Simulation summary

Crystal, Space group, Case, Functional, Remark, Result, lab value
PtGe, R-3m, -, optB88-vdW, doubtful: it includes the strain energy of another functional's geometry, energy of formation -0.29 eV per atom, PtGe (Pnma): formation enthalpy -91 kJ/mol (by direct synthesis calorimetry)
BaSr3Au4Sb4, C2/m, -, PET-OMat-S (machine-learned potential), -, volume 29.7 Å³ per atom, -
Be2SeTe, I-42d, +0.75% biaxial strain in the (100) plane, B3PW91, -, calculated smallest direct gap 3.466 eV, -
Sc₂GaAl₃N₆, P3m1, -, r2SCAN, -, mean electron mass 0.53 electron masses, -
Co₅In₃, Im-3m, -, HSE06, doubtful, volume 15.9 Å³ per atom, -
In₄Si₃GeO₁₄, P1, -, r²SCAN+D3(BJ), doubtful, hole mass (harmonic mean over directions) 2.156 m_e, -
ordered Cd₀.₈Zn₀.₂Te, I-4m2, -, HSE06, -, volume 34.0 Å³ per atom, -
B₂PSb, R3m, P = 8 GPa, PET-OMAD-S (machine-learned potential), -, volume 13.8 Å³ per atom, -
CsKAuSb, Ama2, -, r2SCAN, -, energy of formation -0.61 eV per atom, -
Sn₃GeS₂Se₆, P3m1, (0001)-plane biaxial strain: +0.8%, MACE-MPA-0+D3(BJ) (machine-learned potential), -, volume 24.2 Å³ per atom, -
AlPOTe₃, P1, -, r2SCAN, doubtful, hole mass (harmonic mean over directions) 1.165 m_e, -
AgAl5, P-62m, -, r2SCAN, -, "resistivity times mean free path, ρλ (along c) 5.673 10⁻¹⁶ Ω m²", -